First-principles data

O3 Pb1 S1 (P21/m, No. 11), ε_biax = +2.25% in the (010) plane, all other strains zero by PBEsol => avg. NN distance rNN 1.749 angstrom, shortest O–neighbor distance in the first coordination shell 1.540 angstrom, largest O–ligand distance in the first coordination shell 1.552 angstrom
Al2TeSe (R3m), +2.25% shear strain between [11-20] and [0001] by PBE+D3(BJ) => computed direct band gap 1.262 eV
alpha-NaS (P-62m), +2.4% biaxial strain in the (0001) plane, other dimensions held by PET-OMAD-S+D3(BJ) (machine-learned potential) => strain energy per atom 5.639 meV/atom, mean in-plane stress (negative in compression) 1.687 GPa
VSn2Se6 (P-3m1), +1.12% shear strain between [11-20] and [0001] by LDA => average DOS within approximately ±0.2 eV of the Fermi level 0.392 states/eV per atom, spin polarization near the Fermi level 69.44 %, largest on-site spin moment 1.514 μB
LuTaO4 (Pmn21) by PBEsol (remark: without LO-TO splitting) => highest optical phonon frequency at Γ 962 cm⁻¹
Cr1 Mo1 Se6 (Pm, No. 6) by LDA (remark: doubtful) => average DOS within approximately ±0.2 eV of the Fermi level 0.272 states/eV per atom
B20 AuBe by PET-MAD-S 1.6 (machine-learned potential) => VRH shear modulus G 53.11 GPa, E_Hill 142.3 GPa, elastic stiffness constant C11 214.6 GPa, elastic stiffness constant C12 115.2 GPa, elastic stiffness constant C44 55.49 GPa
berlinite AlPO4 by PET-MAD-S 1.6+D3(BJ) (machine-learned potential) => volume 13 Å³ per atom; vs expt.: volume 12.88 Å³/atom (298 K, diffraction)
Co1 Ti1 (P-6m2, No. 187) by PBEsol => volume 13 Å³ per atom
Pt2SSe3 (Cm) by PBE (remark: doubtful: it includes the strain energy of another functional's geometry) => formation energy -0.4 eV per atom
Ni1 Pd1 Pt1 Ru1 (Pmmm, No. 47) by PW91 => volume 14 Å³ per atom
zinc-blende FeN, ε_biax = +1.5% in the (001) plane, all other strains zero by PBE => average DOS within approximately ±0.2 eV of the Fermi level 0.675 states/eV per atom, ⟨vF⟩ 3.562 10⁵ m/s, strain energy per atom 7.339 meV/atom, mean in-plane stress (negative in compression) 8.143 GPa
Ga8 S3 Se5 (P3m1, No. 156), -3% equibiaxial strain in (0001) by HSE06@PBE => computed direct band gap 2.429 eV
Si6C5Ge (Cm), -1.6% uniaxial strain along [001] by CHGNet 0.3.0 (machine-learned potential) => strain energy per atom 1.460 meV/atom, uniaxial stress (tension positive) -2.457 GPa
Ge2 Te5 Y2 (P-3m1, No. 164) by rVV10 => volume 32 Å³ per atom
CuCo2AlO4 (C2/m), +1% biaxial strain in the (001) plane by PET-OMat-S (machine-learned potential) => strain energy per atom 2.222 meV/atom, mean in-plane stress (negative in compression) 3.489 GPa
Ba2 O6 Sn1 Zr1 (P4/mmm, No. 123), ε_biax = +3.6% in the (110) plane, all other strains zero by MACE-MPA-0+D3(BJ) (machine-learned potential) => strain energy per atom 36.99 meV/atom, mean in-plane stress (negative in compression) 10.07 GPa
4H-SiC, -2.4% equibiaxial strain in (0001) by GW (G0W0@PBE) => computed direct band gap 4.188 eV; vs expt.: unstrained SiC (cubic, F-43m): smallest direct gap 6.0 eV (300 K)
Ag1 Cl2 Li1 (P4/mmm, No. 123) by PBEsol => elastic stiffness constant C13 34.90 GPa, elastic stiffness constant C33 69.87 GPa, elastic stiffness constant C44 10.98 GPa, Poisson's ratio (Hill) 0.371, polycrystalline P-wave velocity 3.981 km/s, polycrystalline transverse sound velocity 1.802 km/s
Cd1 O8 W2 Zn1 (P2, No. 3) by PBEsol => incompressibility 139 GPa
Hf2Zr2NbN5 (I4/mmm), +1% biaxial strain in the (110) plane by PBE => computed electronic band gap 0.0 eV
orthorhombic GeS (Pnma, No. 62) by rVV10 => volume 22 Å³ per atom; vs expt.: volume 20.48 Å³/atom (diffraction)
Sn4SiC3 (Pmm2), at 1.5 GPa by rVV10 => largest Sn–ligand distance in the first coordination shell 3.010 angstrom, change in cell volume -2.531 %
Mo1 W1 (R-3m, No. 166), at 3 gigapascals by SevenNet-l3i5 (machine-learned potential) (remark: doubtful: it relaxed to a cell whose proportions differ from the given one's by over 8%) => volume 16 Å³ per atom
Nd2Pr2Cr2As5 (P-3m1) by PBE => lattice parameter a 4.227 angstrom, c-axis lattice parameter 17.64 angstrom
AuCdSn2 (P-6m2), P-6m2 order with 75% unlike pairs by r²SCAN+D3(BJ) => average DOS within approximately ±0.4 eV of the Fermi level 0.418 states/eV per atom
Co1 Mg1 O2 (Pmc21, No. 26) by r²SCAN0 => computed electronic band gap 4.1 eV
O10 Ta3 V1 (Pm, No. 6), ε_[100] = -1%, uniaxial by PET-OMat-S (machine-learned potential) => strain energy per atom 1.210 meV/atom, uniaxial stress (tension positive) -3.585 GPa
In1 Nb1 O6 Pb2 (P4/mmm, No. 123) by mBJ (remark: doubtful) => average electron effective mass 0.57 m₀
O6 Pb3 Se1 (Cmcm, No. 63) by rVV10 => computed direct band gap 1.677 eV
B2 Cr1 W2 (Pnnm, No. 58) by PBE => formation energy -0.4 eV per atom
hexagonal TaB2, ε_biax = +1.5% in the (0001) plane, all other strains zero by PBE (remark: without LO-TO splitting) => highest optical phonon frequency at Γ 738 cm⁻¹